CoCu (#166) was studied in SevenNet-0 (machine-learned potential) (remark: without LO-TO splitting), where its top optical phonon equals 251 cm⁻¹.

Al3Ge2 (#127) was studied in PET-OMat-S (machine-learned potential) (remark: without LO-TO splitting), where its top optical phonon equals 288 cm⁻¹.

Within PET-OMat-S (machine-learned potential), ordered AlAs0.5Sb0.5 (#156) (-2% equibiaxial strain in (0001)) (remark: without LO-TO splitting) is found to have a top optical phonon of 361 cm⁻¹.

2H-MoTe2 (#194) (under uniaxial strain of -1% in the [11-20] direction) was studied in r2SCAN+rVV10 (remark: without LO-TO splitting), where its top optical phonon equals 293 cm⁻¹. Measurements on unstrained MoTe2 (P63/mmc) find a highest zone-centre phonon of 290 cm⁻¹ (micro-Raman).

Within MACE-MPA-0 (machine-learned potential), BaAl2TiO6 (#123) (remark: without LO-TO splitting) is found to have a top optical phonon of 895 cm⁻¹.

Within PET-OMat-S (machine-learned potential), ZrSi5C6 (#156) (remark: without LO-TO splitting) is found to have a top optical phonon of 880 cm⁻¹.

Mn3FeNi12 (P4/mmm) was studied in SevenNet-l3i5 (machine-learned potential) (remark: without LO-TO splitting), where its top optical phonon equals 281 cm⁻¹.

Within MACE-MPA-0 (machine-learned potential), HfZr2N3 (#139) (remark: without LO-TO splitting) is found to have a top optical phonon of 453 cm⁻¹.

ordered Hf0.5Ti0.5N (#123) was studied in PET-OMat-S (machine-learned potential) (remark: without LO-TO splitting), where its top optical phonon equals 533 cm⁻¹.

Within GGA-PBEsol, a sheet of FeS (remark: without LO-TO splitting) is found to have a top optical phonon of 425 cm⁻¹.

Within PET-OMAD-S (machine-learned potential), ordered Ga0.5Al0.5As0.5Sb0.5 (#160) (+2.4% equibiaxial strain in (0001)) (remark: without LO-TO splitting) is found to have a top optical phonon of 347 cm⁻¹.

Within r²SCAN, TaAs (I41md) (-2.25% biaxial strain in the (001) plane) (remark: without LO-TO splitting) is found to have a top optical phonon of 264 cm⁻¹. When TaAs (I41md) is measured, the highest zone-centre phonon is 261 cm⁻¹ (at room temperature, by polarised Raman scattering, on a single crystal).

Al4HfZrC5 (R3m) was studied in PET-MAD-S 1.6 (machine-learned potential) (remark: without LO-TO splitting), where its top optical phonon equals 844 cm⁻¹.

Within GGA-PBEsol, Ga2AlP3 (#156) (+2.4% equibiaxial strain in (0001)) (remark: without LO-TO splitting) is found to have a top optical phonon of 452 cm⁻¹.

Within GGA-PBE, In2GaAlO6 (P-6m2) (remark: without LO-TO splitting) is found to have a top optical phonon of 694 cm⁻¹.

Within MACE-MPA-0 (machine-learned potential), Bi2TiAlO6 (R3) (remark: without LO-TO splitting) is found to have a top optical phonon of 594 cm⁻¹.

Ca2BiTaO6 (Pmm2) was studied in revPBE (remark: without LO-TO splitting), where its top optical phonon equals 801 cm⁻¹.

NaCl-type LiH (+3% strain along the [110] axis, no transverse cell relaxation) was studied in MACE-MPA-0 (machine-learned potential) (remark: without LO-TO splitting), where its top optical phonon equals 680 cm⁻¹. In experiments on unstrained LiH (Fm-3m), the highest zone-centre phonon is 590.4 cm⁻¹ (zone-centre TO phonon).

Within r2SCAN+D3(BJ)-ATM, WMoS2Se2 (P-6m2) (remark: without LO-TO splitting) is found to have a top optical phonon of 429 cm⁻¹.

fluorite-type LuH2 (Fm-3m) (-3% biaxial strain in the (001) plane) was studied in PET-OMat-S (machine-learned potential) (remark: without LO-TO splitting), where its top optical phonon equals 1237 cm⁻¹. In experiments on unstrained LuH2 (Fm-3m), the highest zone-centre phonon is 1200 cm⁻¹ (powder, Raman spectroscopy).

CaReSbBi (I4/mmm) was studied in GGA-PBE (remark: without LO-TO splitting), where its top optical phonon equals 173 cm⁻¹.

Ga3AlN4 (P-43m) (-2% biaxial strain in the (001) plane) was studied in GGA-PBEsol (remark: without LO-TO splitting), where its top optical phonon equals 711 cm⁻¹.

Within GGA-PBE, zinc-blende GaN (F-43m) (+3% biaxial strain in the (001) plane) (remark: without LO-TO splitting) is found to have a top optical phonon of 494 cm⁻¹. In experiments on unstrained GaN (F-43m), the highest zone-centre phonon is 552 cm⁻¹.

VFeBi (#216) was studied in AM05 (remark: without LO-TO splitting), where its top optical phonon equals 256 cm⁻¹.

ordered Nb0.5Ta0.5Al3 (#65) was studied in GGA-PBEsol (remark: without LO-TO splitting), where its top optical phonon equals 397 cm⁻¹.

wurtzite CuCl (#186) (+1.6% strain along the [1-100] axis, no transverse cell relaxation) was studied in GGA-PBE (remark: without LO-TO splitting), where its top optical phonon equals 238 cm⁻¹. Measurements on unstrained CuCl (F-43m) find a highest zone-centre phonon of 166 cm⁻¹ (4.2 K, inelastic neutron scattering).

CaCd2As2 (P-3m1) (-1% biaxial strain in the (0001) plane) was studied in PBEsol+D3 (remark: without LO-TO splitting), where its top optical phonon equals 202 cm⁻¹.

Ti2WAl9 (#123) was studied in PET-OMat-S (machine-learned potential) (remark: without LO-TO splitting), where its top optical phonon equals 337 cm⁻¹.

BTiN2Cl (#119) was studied in PET-MAD-S 1.6 (machine-learned potential) (remark: without LO-TO splitting), where its top optical phonon equals 1586 cm⁻¹.

Within PET-MAD-S 1.6 (machine-learned potential), fluorite-type CoSi2 (Fm-3m) (-1% uniaxial strain along [111]) (remark: without LO-TO splitting) is found to have a top optical phonon of 314 cm⁻¹.

rock-salt CsCl (Fm-3m) was studied in GGA-PBEsol (remark: without LO-TO splitting), where its top optical phonon equals 98 cm⁻¹. In the lab, CsCl (Pm-3m) shows a highest zone-centre phonon of 101 cm⁻¹ (film, far-infrared transmission).

Within MACE-MPA-0 (machine-learned potential), ordered PtPdSi0.5Ge1.5 (#6) (remark: without LO-TO splitting) is found to have a top optical phonon of 326 cm⁻¹.